Calculated properties

Experiment gives unstrained BaSe (Fm-3m) a volume of 35.94 Å³/atom (diffraction).
Task: estimate the DFT (PBE) result for rock-salt BaSe (+0.75% biaxial strain in the (001) plane).
Answer: volume per atom 37.5 A^3/atom

Q: What does DFT (PBE) give for orthorhombic Ba2TiPbO6 (space group #38)?
A: The volume per atom is 15.2 A^3/atom.

Q: What does rev-vdW-DF2 give for hexagonal ZrReS2Te2 (space group #187)?
A: The volume per atom is 22.7 A^3/atom.

Q: What does DFT (PBE) give for hexagonal Nb2CrFeCo8 (space group #186)?
A: The volume per atom is 12.3 A^3/atom.

Q: What does DFT (PBEsol) give for delafossite LuAgO2 (space group #166) (+1.5% uniaxial strain along [11-20])?
A: The volume per atom is 15.5 A^3/atom.

Task: estimate the DFT (PBE) result for trigonal ordered Si0.5Ge0.25Sn0.25 (space group #156) (+1.6% uniaxial strain along [11-20]).
Answer: volume per atom 25.2 A^3/atom

Q: What does DFT (PBEsol) give for trigonal ScAl3O6 (space group #164) (-3% biaxial strain in the (0001) plane)?
A: The volume per atom is 9.4 A^3/atom.

Experiment gives Zr2Ni (I4/mcm) a volume of 18.32 Å³/atom (diffraction).
Q: What does DFT (PBE) give for C16 Zr2Ni (space group #140)?
A: The volume per atom is 18.4 A^3/atom.

Q: What does DFT (PBEsol) give for ScInY2O6 (space group R3)?
A: The volume per atom is 13.1 A^3/atom.

Task: estimate the PET-MAD-S 1.6+D3(BJ) (machine-learned potential) result for orthorhombic AlB3N4 (space group #44) (at 1.5 GPa).
Answer: volume per atom 9.5 A^3/atom

Q: What does GFN1-xTB (tight binding) give for WSSe (space group P-6m2)?
A: The volume per atom is 17.9 A^3/atom.

Task: estimate the DFT (PBEsol) result for Y3Sn6N11 (space group P4bm).
Answer: volume per atom 16.0 A^3/atom

Q: What does GFN1-xTB (tight binding) give for orthorhombic Al2GaP3 (space group #44)?
A: The volume per atom is 21.8 A^3/atom.

Task: estimate the MACE-MPA-0 (machine-learned potential) result for rhombohedral BiVO3 (space group #160).
Answer: volume per atom 13.7 A^3/atom

Q: What does DFT (PBEsol) give for tetragonal Ge2ZrSiO6 (space group #123)?
A: The volume per atom is 11.6 A^3/atom.

Task: estimate the PET-OMat-S (machine-learned potential) result for hexagonal Mo3InSe3 (space group #176) (-3% biaxial strain in the (0001) plane).
Answer: volume per atom 21.7 A^3/atom

Q: What does PW91 give for rhombohedral Y2SrTiO6 (space group #155)?
A: The volume per atom is 15.1 A^3/atom.

Measurements on Ba2MnMoO6 (Fm-3m) find a volume of 13.69 Å³/atom (diffraction).
Q: What does r2SCAN meta-GGA give for tetragonal Ba2MnMoO6 (space group #139) (remark: not the ground state)?
A: The volume per atom is 13.7 A^3/atom.

Task: estimate the SevenNet-0 (machine-learned potential) result for trigonal Cd2AsBr (space group #156).
Answer: volume per atom 33.4 A^3/atom

Task: estimate the PW91 result for double perovskite Cs2AgInBr6 (space group Fm-3m) (at 1.5 GPa).
Answer: volume per atom 33.1 A^3/atom

Measurements on unstrained PbFCl (P4/nmm) find a volume of 20.32 Å³/atom (diffraction).
Q: What does PET-MAD-S 1.6 (machine-learned potential) give for hexagonal PbFCl (space group #194) (+1% uniaxial strain along [0001])?
A: The volume per atom is 21.4 A^3/atom.

As measured, CaS (Fm-3m) has a volume of 23.03 Å³/atom (diffraction).
Q: What does rSCAN give for oldhamite (CaS)?
A: The volume per atom is 23.1 A^3/atom.

Task: estimate the r2SCAN meta-GGA result for tetragonal Ag2AlGaSe4 (space group #82).
Answer: volume per atom 24.7 A^3/atom

Task: estimate the r2SCAN meta-GGA result for rhombohedral Co3NiSi4 (space group #146) (at 1.5 GPa).
Answer: volume per atom 10.6 A^3/atom

Q: What does DFT (PBEsol) give for tetragonal IrMo2Al (space group #123)?
A: The volume per atom is 14.7 A^3/atom.

Q: What does DFT (PBEsol) give for orthorhombic Na3In3P2 (space group #47)?
A: The volume per atom is 30.2 A^3/atom.

Q: What does DFT-LDA give for InGaAsSb (space group Pmm2)?
A: The volume per atom is 27.7 A^3/atom.

Task: estimate the DFT (PBE) result for monoclinic ZrTi2NiSi4 (space group #6).
Answer: volume per atom 15.0 A^3/atom

Q: What does PW91 give for B2 AlCo (space group Pm-3m)?
A: The volume per atom is 11.6 A^3/atom.

Q: What does DFT (PBEsol) give for orthorhombic Pt3CdO6 (space group #65)?
A: The volume per atom is 11.7 A^3/atom.

Q: What does r2SCAN meta-GGA give for hexagonal Ta2NbV3N6 (space group #174)?
A: The volume per atom is 10.5 A^3/atom.

Measurements on TiO2 (I41/amd) at ambient pressure find a volume of 11.36 Å³/atom (diffraction).
Task: estimate the DFT (PBE) result for anatase (TiO2) (at 3 GPa).
Answer: volume per atom 11.5 A^3/atom